Simulation summary

GaInN4Y2 (space group P-42m) by GGA-PBE -> orientationally averaged effective hole mass (harmonic average) 1.742 m_0, G_VRH 36.22 GPa, Young's modulus (Voigt–Reuss–Hill average) 98.68 GPa, C11 151.3 GPa, C12 107.2 GPa
SrY2CoO5 (space group Immm), spins ferromagnetic by revPBE -> D(E) averaged from about 0.4 eV below to about 0.4 eV above EF 0.173 states/eV per atom, degree of spin polarisation around EF -45.13 %, maximum site-projected spin moment 1.741 μ_B
Mn3Co3AsSbP (space group P-6), at 2.5 GPa by GGA-PBE -> Fermi-level density of states 0.545 states/eV per atom, degree of spin polarisation around EF -61.05 %, maximum site-projected spin moment 2.864 μ_B
titanium dioxide (space group Pnma), +1% biaxial strain parallel to (010) by Buckingham (force field) (remark: doubtful: it relaxed to a cell whose proportions differ from the given one's by over 8%) -> atomic volume 17.5 Å^3/atom [experiment: unstrained TiO2 (P42/mnm): volume = 10.41 Å³/atom (diffraction)]
Cd2GeO6Si (space group R3) by MACE-MPA-0 (machine-learned potential) (remark: without LO-TO splitting) -> highest optical phonon frequency at Γ 699 cm⁻¹
Ag2AuCl6Y (space group Fm-3m), fixed K2YAuCl6 cell by GGA-PBE -> average nearest-neighbor distance 2.874 Å, average Ag-site bond length (12 nearest neighbors) 3.787 Å
SSe3TeZn5 (space group Imm2) by PET-OMat-S (machine-learned potential) -> atomic volume 24.0 Å^3/atom
Mg4S2SeTe (space group P3m1), -1.5% biaxial strain parallel to (0001) by PET-OMat-S (machine-learned potential) -> atomic volume 26.2 Å^3/atom